Calculated properties

We ran PET-OMAD-S (machine-learned potential) on Ti2PtPd3 (No. 25) and found that its lowest optical phonon frequency at Γ (imaginary shown as negative) is 69.42 cm⁻¹.
When D022 NbAl3 (No. 139) ((110) plane strained biaxially by -1.6%) is calculated with SCAN+rVV10, the N(E) within ~0.2 eV of EF is 0.139 states/eV per atom, the total energy per atom referenced to zero strain is 9.073 meV/atom and the mean in-plane stress (negative in compression) is -5.877 GPa.
We ran PBEsol on Mg3Au2Ag3 (No. 189) and found that its lowest optical phonon frequency at Γ (imaginary shown as negative) is 57.00 cm⁻¹, its phonon-limited basal-plane resistivity at 300 K is 7.102 μΩ-cm, its 300 K lattice-scattering resistivity along c is 6.501 μΩ-cm, its total EPC strength λ is 0.249 and its electronic mean free path ℓ at 300 K is 18.40 nm.
We ran PBEsol on HfAuAl (No. 216) and found that its cell volume per atom is 20 Å³/atom.
We ran HSE06 on Mo2IrSi3 (No. 123) and found that its lowest optical phonon frequency at Γ (imaginary shown as negative) is 36.17 cm⁻¹.
We ran HSE06 on CdSnGeZnO4 (No. 6) (remark: doubtful: the cell and its end members may not have kept one structure) and found that its mixing energy relative to CdSn2ZnO4 and CdGe2ZnO4 in the Pm structure is 37.87 meV/atom.
When MgZn3TeSe3 (Pm) is calculated with PBEsol, the theoretical lowest direct bandgap is 1.122 eV.
When ordered Sn0.25Ge0.75 (No. 31) is calculated with r²SCAN, the N(E) within ~0.4 eV of EF is 0.053 states/eV per atom.
When ZnSe is calculated with PET-OMAD-S (machine-learned potential) (remark: without LO-TO splitting), the maximum zone-center phonon frequency (no LO-TO splitting) is 208 cm⁻¹. As measured, it has a highest zone-centre phonon of 205 cm⁻¹ (zinc blende, powder, 300 K, Raman scattering).
We ran PET-MAD-S 1.6 (machine-learned potential) on Zn2Si (No. 225) ((001) plane strained biaxially by -2%) and found that its lowest optical phonon frequency at Γ (imaginary shown as negative) is 120.7 cm⁻¹.
When Cs2RuBr2Cl4 (No. 139) is calculated with PBEsol, the ν_VRH is 0.276, the longitudinal wave speed cL in a polycrystal is 2.214 km s⁻¹, the shear sound speed (polycrystalline) is 1.231 km s⁻¹ and the elastic-constant Debye temperature TD is 131.3 K.
We ran mBJ on LiLuNiSn (F-43m) (-1% biaxial strain in the (001) plane) and found that its theoretical Eg is 0.3 eV.
When LaGa6Si (No. 123) is calculated with r²SCAN, the E_f is -0.3 eV/atom.
When AgRh2Si (No. 123) is calculated with MACE-MPA-0 (machine-learned potential), the elastic stiffness constant C44 is 58.84 GPa, the ν_VRH is 0.329, the longitudinal wave speed cL in a polycrystal is 4.804 km s⁻¹, the shear sound speed (polycrystalline) is 2.425 km s⁻¹ and the elastic-constant Debye temperature TD is 332.0 K.
When SrLaPt4 (No. 12) is calculated with PBEsol, the N(E) within ~0.4 eV of EF is 0.654 states/eV per atom and the maximum zone-centre phonon frequency ω_max of the modelled cell is 200.7 cm⁻¹.
We ran PBEsol on PdGeF6 (No. 166) (remark: doubtful) and found that its density ρ is 3.594 g cm⁻³, its cell parameter a is 8.871 Å, its c-axis lattice parameter is 5.960 Å and its ⟨d⟩ from the Ge site to its 12 NNs is 2.860 Å.